{"compound": "BiInAsSb", "space_group": "R3m", "method": "MACE-MPA-0 (machine-learned potential)", "elastic stiffness constant C44 [GPa]": 26.62, "ν_H": 0.374, "longitudinal sound speed in the polycrystalline material [km s⁻¹]": 2.779, "polycrystalline shear wave velocity [km s⁻¹]": 1.245, "Debye temperature derived from elastic moduli [K]": 137.2}
{"compound": "Hf4ZrCN4", "space_group": "R3m, #160", "method": "PBE", "ΔH_f [eV atom⁻¹]": -1.6}
{"compound": "AgBSi", "space_group": "P63/mmc", "method": "BLYP", "remark": "doubtful: it relaxed to a cell whose proportions differ from the given one's by over 8%", "ΔH_f [eV atom⁻¹]": 0.4}
{"compound": "LuLaIr6B4", "space_group": "P6/mmm, #191", "system": "uniaxially strained by -3% along [0001]", "method": "PBE", "cell parameter a [Å]": 5.533, "unit-cell parameter c [Å]": 6.183, "mass density [g/cc]": 15.30, "nearest-neighbor distance averaged over all atoms [Å]": 2.356, "min. B–1NN distance [Å]": 2.199, "longest B–neighbour distance in the first coordination sphere [Å]": 2.247}
{"compound": "ordered W0.5Mo0.5O3", "space_group": "P4/mmm, #123", "method": "AM05+U", "mean atomic volume [A^3/atom]": 14}
{"compound": "cubic tantalum monocarbide", "system": "uniaxially strained by +3% along [001]", "method": "revPBE", "remark": "doubtful", "energy relative to the unstrained structure [meV per atom]": 20.47}
{"compound": "AgPd6AuSn4", "space_group": "P-3m1, #164", "system": "external pressure of 6 GPa", "method": "PBE", "mean atomic volume [A^3/atom]": 17}
{"compound": "InGaP2", "space_group": "P3m1", "system": "+3.6% shear strain between [1-100] and [11-20]", "method": "PBEsol", "remark": "without LO-TO splitting", "top zone-centre optical mode [1/cm]": 353, "measured": "unstrained InGaP2 (alloy, F-43m): highest zone-centre phonon 372 cm⁻¹ (infrared transmission)"}
{"compound": "HfTaO4", "space_group": "Cmmm, #65", "method": "MACE-MPA-0 (machine-learned potential)", "mean atomic volume [A^3/atom]": 12}
{"compound": "Li12EuZn", "space_group": "Fm-3c, #226", "method": "PBE+U", "magnetic moment per atom [μB per atom]": 0.5}
{"compound": "NbV6Ru6B8", "space_group": "P6/m, #175", "method": "PBE", "ΔH_f [eV atom⁻¹]": -0.6}
{"compound": "AgFeF4", "space_group": "Cmmm, #65", "system": "uniaxially strained by -1.5% along [100]", "method": "HSE03", "calculated band gap [eV]": 1.9}
{"compound": "Hf3SSe5", "space_group": "P3m1", "system": "at 4 GPa", "method": "PET-OMAD-S+D3(BJ) (machine-learned potential)", "softest optical mode frequency at q = 0 (negative if unstable) [1/cm]": 36.05}
{"compound": "Ga2AlN3", "space_group": "I-4m2", "method": "PBEsol", "elastic stiffness constant C13 [GPa]": 151.0, "elastic stiffness constant C33 [GPa]": 272.0, "elastic stiffness constant C44 [GPa]": 158.4, "ν_H": 0.261, "H_V (empirical estimate) [GPa]": 16.52, "longitudinal sound speed in the polycrystalline material [km s⁻¹]": 8.060}
{"compound": "Hf2TiNbO8", "space_group": "P1, #1", "method": "PBEsol", "remark": "doubtful", "electronic density of states near the Fermi level (within about 0.4 eV) [states/eV per atom]": 0.266, "spin polarization near the Fermi level [%]": 60.23}
{"compound": "high quartz (silicon dioxide)", "system": "+2% (11-20) biaxial strain", "method": "LDA", "energy relative to the unstrained structure [meV per atom]": 6.963, "average in-plane normal stress (+ tensile, − compressive) [GPa]": 4.213}
{"compound": "Rb2PtS2", "space_group": "Immm, #71", "system": "+3% (001) biaxial strain, out-of-plane dimension fixed", "method": "PBE", "energy relative to the unstrained structure [meV per atom]": 13.88, "average in-plane normal stress (+ tensile, − compressive) [GPa]": 2.655}
{"compound": "MgGeNAs", "space_group": "P3m1", "method": "MACE-MPA-0 (machine-learned potential)", "bulk modulus K [GPa]": 81}
{"compound": "Zr3Co3GeSi2", "space_group": "P-6, #174", "method": "AM05", "calculated band gap [eV]": 0.0}
{"compound": "SrY2FeO5", "space_group": "P4/mbm, #127", "method": "PBE+U", "ΔH_f [eV atom⁻¹]": -3.2}
{"compound": "Ge2SSe", "space_group": "P4/mmm", "method": "HSE03", "remark": "doubtful: the step to a band edge, which was taken from another method's bands, may not hold here", "calculated band gap [eV]": 0.0, "measured": "Ge2SSe (alloy, Pnma): band gap 1.28 eV (optical absorption)"}
{"compound": "indium sulphide", "space_group": "R-3m, #166", "system": "-0.75% (0001) biaxial strain", "method": "PBE+D3(BJ)", "strain perpendicular to the (0001) plane [%]": 0.659}
{"compound": "ordered Si0.75Ge0.25", "space_group": "P-4m2, #115", "method": "GFN1-xTB (tight binding)", "bulk modulus K [GPa]": 81}
{"compound": "Cr6RuIrN2", "space_group": "P4/mmm, #123", "system": "+3% (001) biaxial strain, out-of-plane dimension fixed", "method": "PBE", "electronic density of states near the Fermi level (within about 0.2 eV) [states/eV per atom]": 1.391, "energy relative to the unstrained structure [meV per atom]": 39.48, "average in-plane normal stress (+ tensile, − compressive) [GPa]": 17.80}